Simulation summary

compound, symmetry, system, experiment, functional, volume [Å³/atom]
MoSnS3Se, C2/m, -, -, HSE06 hybrid DFT, 23.0
tetragonal CoPt₈, I4/mmm, -, -, PET-OMat-S (machine-learned potential), 15.2
RhZr2, I4/mcm, -, -, PET-OMAD-S (machine-learned potential), 19.2
trigonal CsCu₃Se₂, P3̄m1, -, -, DFT (PBEsol), 28.6
orthorhombic Ta₂NbSnS₈, Pmm2, -, -, HSE06+D3(BJ), 19.2
orthorhombic Ta₃W₆NbMo₂, Immm, -, -, HSE06 hybrid DFT, 16.3
monoclinic InSnIBr₂, C2/m, -, -, BEEF-vdW, 41.7
tetragonal FrCs₄HBr₄, I4/m, -1.5% uniaxial strain along [100], -, DFT (PBEsol), 44.1
cubic NbIrPb, F4̄3m, -, -, DFT-LDA, 20.1
tetragonal RbK₂ReO₄, I4̄, -0.8% biaxial strain in the (001) plane, -, HSE06 hybrid DFT, 19.8
tetragonal RbK₂H₂F, I4/mmm, +1.5% biaxial strain in the (001) plane, -, LAK, 22.5
trigonal HgCl₂, P3m1, -, HgCl2 (Pnma): volume = 27.37 Å³/atom (diffraction), r2SCAN+rVV10, 25.4
hexagonal Ti₆CuSn₂, P6̄2m, -, -, BEEF-vdW, 18.0
tetragonal MgCd₂ZnSe₄, P4̄2m, -, -, PET-OMAD-S (machine-learned potential), 26.1
cubic Cs₂MgPbCl₆, Fm3̄m, -, -, PET-MAD-S 1.6 (machine-learned potential), 30.8
orthorhombic La₂Y₂O₄TeSe, Amm2, -, -, r2SCAN meta-GGA, 20.0